DFT results

formula, symmetry, system, functional, result, expt.
ordered Sc₀.₄Ga₀.₂Al₀.₄N, Imm2, -, PET-OMat-S (machine-learned potential), ΘD (elastic) 620.0 K, -
TiMoCo2Si2, Pmn21, -, PBE, atomic volume 12.7 Å^3/atom, -
La₂NiSi₃, P6̄m2, "neutral point defect V_Ni, 24-atom simulation cell", PBE, density of electronic states g(E) within roughly 0.4 eV on either side of the Fermi level 0.569 states/eV per atom, -
WN, P63mc, "(10-10) surface, 5.1 Å film", PET-OMAD-S (machine-learned potential), E_surf 1.26 J/m^2, -
ordered In₀.₇₅Ga₀.₂₅Se₀.₇₅S₀.₂₅, P3m1, "neutral point defect Ga_S, vs. pure elements, 32 atoms/cell", PET-OMat-S+D3(BJ) (machine-learned potential), defect formation enthalpy ΔHf 2.23 eV, -
RbLi2Au3, P-3m1, -, PET-MAD-S 1.6 (machine-learned potential), K0 30 GPa, -
In2Si2O7, C2/m, -, PBEsol, atomic volume 12.1 Å^3/atom, "volume = 11.89 Å³/atom (300 K, diffraction)"
ordered Hf₀.₂₅Zr₀.₇₅O₂, Amm2, -, PBEsol, calculated maximum bandgap in the neighbourhood of the Fermi energy 4.111 eV; calculated energy gap between occupied and unoccupied states 4.111 eV, -